Calculated properties

## Ba2RuCdN (#123)
PBEsol results
remark: without LO-TO splitting
ω_max(Γ): 666 cm^-1

## Ru2NiCu2Al5 (#8)
HSE06 results
E_f: -0.43 eV atom⁻¹

## VPt2S6 (#164), under 2 GPa
HSE12s results
net magnetization: 0.12 μB/atom

## Ca2RhZnO6 (#12), under 10 GPa
LDA results
computed bandgap: 0.00 eV

## LuFeSi (#189)
r2SCAN+SOC results
net magnetization: 0.84 μB/atom

## AgCu3Al6 (#156)
SevenNet-0 (machine-learned potential) results
G_VRH: 11.36 GPa
VRH Young's modulus: 32.83 GPa
c11: 126.1 GPa
c12: 96.68 GPa
c13: 78.84 GPa
c33: 127.1 GPa

## Bi2Se3 (#159), biaxial ε∥ = +1%, (10-10) plane
PBEsol+D3(BJ) results
remark: doubtful
hole effective mass (harmonic mean over directions): 0.594 m_0
observed: unstrained Bi2Se3 (R-3m): hole mass = 0.125 m_e

## InGa5P2As4 (#6)
DSH results
computed bandgap: 1.48 eV

## FeB (#187)
HSE12s results
average DOS within approximately ±0.2 eV of the Fermi level: 0.277 states/eV per atom
mean magnitude of the group velocity on the Fermi surface: 5.590 10⁵ m/s

## Sc2In2N3F3 (#5)
HSE06 results
absorption edge at α = 10 μm⁻¹: 3.682 eV
589 nm reflectivity: 15.14 %
refractive index at 589 nm: 2.274
imaginary refractive index (589 nm): 0.000
refractive index at 193 nm: 1.985
imaginary refractive index (193 nm): 1.319

## BaIn6Pb2 (P4/mmm)
PBEsol results
E_f: -0.13 eV atom⁻¹

## Ga2AlAs2Sb (P3m1)
GAM results
G_VRH: 33.22 GPa
VRH Young's modulus: 80.93 GPa
c11: 94.67 GPa
c12: 29.47 GPa
c13: 17.22 GPa
c33: 113.5 GPa

## CuInSTe (#160)
HSE06 results
computed bandgap: 0.00 eV

## Sr2Ag2ZrSe4S (#8)
GW (G0W0@r2SCAN) results
computed minimum direct energy gap: 1.372 eV

## Ca3Au2AgIn3 (#189)
PBEsol results
remark: doubtful
average DOS within approximately ±0.2 eV of the Fermi level: 0.537 states/eV per atom

## Hf2N2Se (P-3m1)
PBEsol results
cell volume per atom: 14.7 Å^3/atom

## K2NiF4-type Ca2SiO4, under 8 GPa
rMS-RPBEl results
hole effective mass (harmonic mean over directions): 1.066 m_0

## Cd4MnS4Se (#82), treated as non-magnetic
N12 results
remark: doubtful: it includes the strain energy of another functional's geometry
energy relative to the FM-initialized state: 1468 meV per Mn atom

## Ir6SnGe (#125)
LDA results
remark: doubtful: it includes the strain energy of another functional's geometry
E_f: -0.01 eV atom⁻¹

## Cs2AgGeBr5Cl (#107), in the Cs2AgPbBr5Cl lattice
r²SCAN results
computed bandgap: 0.00 eV

## C5H4P2O3Te2 (#2)
vdW-DF3-opt1 results
computed minimum direct energy gap: 0.913 eV

## Li6PO5Cl (#216)
r2SCAN0 results
absorption edge at α = 10 μm⁻¹: 9.287 eV
589 nm reflectivity: 4.763 %
refractive index at 589 nm: 1.558
imaginary refractive index (589 nm): 0.000
refractive index at 193 nm: 1.679
imaginary refractive index (193 nm): 0.000

## PdCoIn4 (#123)
PBEsol results
softest optical mode frequency at q = 0 (negative if unstable): 83.20 cm^-1

## Sc3InGaN5 (#44), biaxial ε∥ = -3%, (001) plane
r²SCAN results
computed bandgap: 1.13 eV

## GeBi2Sb2Se7 (#156)
rev-vdW-DF2 results
remark: doubtful: the gap is so narrow that the bands may be crossed or inverted
computed minimum direct energy gap: 0.075 eV

## Au3Cu7 (#12)
r²SCAN results
cell volume per atom: 13.4 Å^3/atom

## Fe2AlB2 (Cmmm), +2.4% biaxial strain in the (001) plane, other dimensions held
PBEsol results
net magnetization: 0.48 μB/atom
observed: unstrained Fe2AlB2 (orthorhombic Fe2AlB2 type, Cmmm): saturation moment per atom = 0.5 μB (powder, SQUID magnetometry)

## LiZrCoSi (#129)
MACE-MPA-0 (machine-learned potential) results
energy difference ΔE with respect to the F-43m ordered configuration: 200.4 meV per atom

## SnPt2Se6 (#12)
r2SCAN+D3(BJ) results
cell volume per atom: 23.4 Å^3/atom

## ScRhPb (#62)
HSE06 results
cell volume per atom: 20.1 Å^3/atom

## Na2Co2TeO6 (C2/m)
MACE-MPA-0 (machine-learned potential) results
bulk modulus K: 73 GPa

## AgGaO2 (Pna21), +1% biaxial strain in the (100) plane
r²SCAN results
longest Ga–neighbour distance in the first coordination sphere: 1.855 Å
out-of-plane strain normal to (100): -1.637 %